{"compound": "ordered GeS0.5Te0.5", "space_group": "#8", "method": "LDA", "calculated largest gap near EF [eV]": 0.362, "calculated occupied-unoccupied gap [eV]": 0.362}
{"compound": "Hf2Ta3C5", "space_group": "C2/m", "system": "neutral Hf vacancy, 30-atom cell", "method": "PBEsol", "mean radial shift ⟨Δr⟩ of the defect's first neighbours (negative if inward) [Å]": 0.056, "max. displacement of host atoms [Å]": 0.092}
{"compound": "ordered In0.5Al0.5Sb", "space_group": "#160", "system": "(11-20) slab, 9.1 Å thick", "method": "HSE06@PBE", "ionisation energy [eV]": 5.00}
{"compound": "ordered AlP0.75As0.25", "space_group": "#160", "method": "PBE", "cell length a [Å]": 3.932, "length of lattice vector c [Å]": 38.53}
{"compound": "NiPd", "system": "(110) surface slab, thickness ≈ 9 Å, indexed as {100} in the underlying cubic cell", "method": "PBEsol", "cell length a [Å]": 3.555, "b-axis length [Å]": 3.768, "⟨dNN⟩ [Å]": 2.539, "thickness d from the bottommost to the topmost atom [Å]": 7.614}
{"compound": "ordered Sc0.5In0.5N", "space_group": "#123", "method": "PBE", "volume per atom [Å³ per atom]": 12.3}
{"compound": "orthorhombic platinum silicide", "system": "(010) slab, 7.2 Å thick", "method": "PET-MAD-S 1.6 (machine-learned potential)", "specific surface energy [J m⁻²]": 1.60}
{"compound": "antiperovskite Ca3NSb", "measured": "volume 22.87 Å³/atom (diffraction)", "method": "PBE", "volume per atom [Å³ per atom]": 23.0}
{"compound": "scheelite hafnium germanate", "system": "(001) slab, 5.2 Å thick", "method": "HSE06@PBE", "ionisation energy [eV]": 8.71}
{"compound": "ordered Mg0.25Zn0.75O", "space_group": "#8", "system": "La(Mg) defect (site 2 of 2), 1/4 substitution", "method": "PBE", "cell length a [Å]": 22.05, "b-axis length [Å]": 3.367, "length of lattice vector c [Å]": 5.764, "mean dopant–neighbour distance over the 4 closest atoms [Å]": 2.258, "ΔV/V (per-atom volumes) [%]": 5.189}
{"compound": "Ge3C", "space_group": "#160", "system": "(11-20) slab, 7.3 Å thick", "method": "r2SCAN", "remark": "doubtful: it includes the strain energy of another functional's geometry", "specific surface energy [J m⁻²]": 0.78}
{"compound": "InSbSeTe2", "space_group": "#160", "system": "two-dimensional crystal, 1 ML", "method": "PBE+D3(BJ)", "remark": "doubtful", "electron affinity [eV]": 4.80}
{"compound": "Al4AgNi2Ru", "space_group": "#123", "system": "neutral V(Ni) defect (site 1 of 2), 32-atom supercell, referenced to the pure elements", "method": "LDA", "energy of formation [eV]": 1.18}
{"compound": "zinc-blende Si0.5Ge0.5", "space_group": "#216", "system": "Sb(Ge) defect, 1/16 substitution", "measured": "Si0.5Ge0.5 (alloy, amorphous): optical gap 1.43 eV (film, hydrogenated a-Si,Ge:H, about 50 at.% Ge, magnetron sputtered, Tauc plot)", "method": "PBEsol", "calculated largest gap near EF [eV]": 0.366, "calculated occupied-unoccupied gap [eV]": 0.000}
{"compound": "TaNbP2", "space_group": "Pc", "system": "(010) surface, 4.7 Å film", "method": "optB88-vdW", "remark": "doubtful: it includes the strain energy of another functional's geometry", "specific surface energy [J m⁻²]": 2.17}
{"compound": "ZnSnO3", "space_group": "C2/m", "system": "(100) surface, 19.0 Å film", "method": "PBE", "specific surface energy [J m⁻²]": 0.60}
{"compound": "BiSbTe3", "space_group": "#8", "measured": "BiSbTe3 (alloy, R-3m): highest zone-centre phonon 155.5 cm⁻¹ (Raman)", "method": "PET-MAD-S 1.6+D3(BJ) (machine-learned potential)", "remark": "without LO-TO splitting", "highest optical phonon frequency at Γ [1/cm]": 167}
{"compound": "Bi2Ca", "space_group": "#63", "system": "(001) slab, 4.5 Å thick", "method": "revPBE+D3(BJ)", "remark": "doubtful: it includes the strain energy of another functional's geometry", "specific surface energy [J m⁻²]": 0.85}
{"compound": "Nb2ZrCN2", "space_group": "#71", "system": "(010) slab, 9.0 Å thick", "method": "r2SCAN", "⟨dNN⟩ [Å]": 2.186, "slab thickness between the outermost nuclei [Å]": 6.931, "minimum nearest-neighbour distance [Å]": 2.115}
{"compound": "Ta4C3", "space_group": "#160", "system": "P(C) defect (site 1 of 3), 1/12 substitution", "method": "PBE", "D(E) averaged from about 0.4 eV below to about 0.4 eV above EF [states/eV per atom]": 0.327}
{"compound": "CdZnO2", "space_group": "Pmn21", "system": "(010) surface, 12.2 Å film", "method": "LDA", "workfunction [eV]": 5.85}
{"compound": "3R-indium zinc sulfide", "system": "two-dimensional crystal, 1 ML", "method": "LDA", "cleavage energy Ecl [J m⁻²]": 0.59}
{"compound": "NiPdCo", "space_group": "#156", "system": "(11-20) slab, 6.5 Å thick", "method": "PBEsol", "specific surface energy [J m⁻²]": 2.16}
{"compound": "HgSr", "system": "(110) surface slab, thickness of about 8 Å, with substitution of the outermost Sr by Lu", "method": "PBEsol", "remark": "doubtful", "D(E) averaged from about 0.2 eV below to about 0.2 eV above EF [states/eV per atom]": 0.914}
{"compound": "AuPt", "space_group": "#187", "method": "MACE-MPA-0 (machine-learned potential)", "E_form [eV atom⁻¹]": 0.06}
{"compound": "cobalt distannide (CoSn2)", "system": "(101) surface slab, thickness of about 8 Å, with substitution of the outermost Sn by Sc", "method": "PBEsol", "D(E) averaged from about 0.2 eV below to about 0.2 eV above EF [states/eV per atom]": 0.760}
{"compound": "indium(III) arsenide (InAs)", "system": "(110) surface slab, thickness t ≈ 11 Å", "method": "PBE+D3(BJ)", "ionisation energy [eV]": 4.83}
{"compound": "Sn2CdMgSi4O12", "space_group": "#5", "method": "PBEsol", "electron band mass [mₑ]": 0.74}
{"compound": "Al2LiNaS4", "space_group": "#156", "method": "PBE", "E_form [eV atom⁻¹]": -1.06}
{"compound": "ordered Mo0.5W0.5S2", "space_group": "#164", "system": "Sb(W) defect, 1/8 substitution", "measured": "undoped Mo0.5W0.5S2 (alloy, P63/mmc): band gap 1.4 eV (photoluminescence at ambient conditions)", "method": "optB88-vdW", "calculated largest gap near EF [eV]": 0.205, "calculated occupied-unoccupied gap [eV]": 0.000}
{"compound": "Tl3AsSe2S", "space_group": "Cm", "method": "MACE-MPA-0 (machine-learned potential)", "K0 [GPa]": 10}
{"compound": "Ni6PtFe", "space_group": "#225", "method": "TPSS", "net magnetic moment μ [Bohr magnetons per atom]": 0.87}